rhombohedral ThZnAsN (No. 166) was studied in HSE06 hybrid DFT, where its calculated minimum direct band gap equals 1.45 eV and its calculated energy gap including spin-orbit interaction equals 1.23 eV.
Within r2SCAN+rVV10, AgSbTe2 (R3m) is found to have a magnetic moment per atom of 0.00 Bohr magnetons per atom.
Within r2SCAN meta-GGA, Ba2Pd3PtTl2In2 (C2) is found to have a mean atomic volume of 25.4 A^3/atom.
Within r2SCAN+rVV10, monoclinic CuIrTe₄(10-2) (No. 10) is found to have a specific surface energy of 0.45 J m⁻².
monoclinic Na₂ZrSnTe₄ (No. 13) was studied in DD-r2SCANH with spin-orbit coupling, where its calculated band gap Eg equals 1.02 eV.
Within HSE06 hybrid DFT, BeSiN2 (P212121) is found to have a mean atomic volume of 8.6 A^3/atom. Measurements on BeSiN2 (Pna21) find a volume of 8.36 Å³/atom (diffraction).
Within r2SCAN meta-GGA, monoclinic SrCaBiTaO₆(100) (No. 4) is found to have a specific surface energy of 0.91 J m⁻².
Within r2SCAN meta-GGA, K3Sr2Ca2Bi3F20 (Cmmm) is found to have an energy relative to competing phases of 25 meV atom⁻¹.
Within r2SCAN+rVV10, orthorhombic Li₂BaSi (No. 59) is found to have a ρ_calc of 3.04 g/cm3, an energy relative to competing phases of -21 meV atom⁻¹, a cohesive energy of 2.92 eV per atom and a total DOS at the Fermi energy of 0.08 per eV per atom. As measured, it has a density of 2.95 g/cm³ (experimental).
Within r2SCAN meta-GGA, monoclinic BaScSiO₄F (No. 15) is found to have a formation energy per atom of -3.53 eV per atom.
trigonal Ti₄Sn₂N₃ (No. 164) was studied in r2SCAN meta-GGA, where its formation energy per atom equals -1.30 eV per atom.
Within r2SCAN+rVV10, a (10-12) slab of trigonal beryllium carbonate (BeCO₃) (No. 152) is found to have a specific surface energy of 0.88 J m⁻².
Re7CN2 (P63/mmc) was studied in r2SCAN meta-GGA, where its formation energy per atom equals -0.02 eV per atom.
Within r2SCAN meta-GGA, PdSO4 (C2/c) is found to have a ρ_calc of 3.95 g/cm3, an energy relative to competing phases of 9 meV atom⁻¹ and a cohesive energy of 4.13 eV per atom.
triclinic Zn₁₆Sn₈Si₈P₃₁H (No. 1) was studied in r2SCAN meta-GGA, where its compression modulus equals 74 GPa.
Within r2SCAN+rVV10, monoclinic ordered Mg₀.₅Cd₀.₅InI₃(011) (No. 11) is found to have a specific surface energy of 0.26 J m⁻².